BiCdLi (space group Cmcm)
functional: r2SCAN+rVV10
DOS within ~0.2 eV of EF: 0.392 states/eV per atom

Cd4Se3Te (space group Cm), +2.4% biaxial strain in the (100) plane
functional: HSE06@PBE
theoretical band gap: 1.11 eV

GeO₈Zr₃ (space group I4̄2m), shear strain of +3.6% between the [001] and [110] directions
functional: PET-OMat-S (machine-learned potential)
total energy per atom referenced to zero strain: 1.259 meV/atom
shear stress: 0.972 GPa

double perovskite Ba₂MoNiO₆
functional: r2SCAN+rVV10
net spin moment: 0.20 Bohr magnetons per atom

TaRuCu3Pt (space group Cm), Cm order with 42% unlike pairs
functional: PBEsol+SOC
DOS within ~0.4 eV of EF: 0.714 states/eV per atom

AgSnSb (space group P3m1), +1% biaxial strain in the (0001) plane
functional: r2SCAN meta-GGA
perpendicular strain ε⊥ along the (0001) normal: -1.552 %

CsNa₂NbSe₄ (space group I4̄2m)
functional: r2SCAN meta-GGA
remark: without LO-TO splitting
highest Γ-point phonon frequency: 311 cm-1

Hf₂NZr (space group P4/nmm)
functional: vdW-DF2
DOS within ~0.2 eV of EF: 0.761 states/eV per atom

CoPd₃ (space group P6₃/mmc), -0.75% equibiaxial strain in (0001)
functional: DFT-LDA
DOS within ~0.2 eV of EF: 1.422 states/eV per atom
near-EF spin polarization: -70.11 %
highest spin magnetic moment among all atomic sites: 2.096 μ_B
experiment: unstrained CoPd3 (alloy, Fm-3m): ordered moment = 2 μB (for Co, neutron diffuse scattering)

Ba₂O₉PbZr₃ (space group C2), +2.4% equibiaxial strain in (100)
functional: DFT (PBEsol)
theoretical band gap: 3.27 eV

CoFeNi₃ (space group Cmcm)
functional: DFT (PBEsol)
mean atomic volume: 10.6 Å³/atom

Mg₃O₆Y₂ (space group R3m)
functional: r2SCAN meta-GGA
theoretical direct gap Eg,dir: 2.683 eV

Ag₂Au₅Fe (space group I4/mmm)
functional: PBEsol+DMFT
theoretical band gap: 0.00 eV

Mn₂PdTa₃ (space group P4/mmm)
functional: r2SCAN meta-GGA
DOS within ~0.2 eV of EF: 0.446 states/eV per atom

In₂Te (space group Cmcm), 4 GPa
functional: rev-vdW-DF2
DOS within ~0.2 eV of EF: 0.409 states/eV per atom

CrHf₆Sn₂ (space group P6̄2m)
functional: r2SCAN meta-GGA
DOS within ~0.2 eV of EF: 0.813 states/eV per atom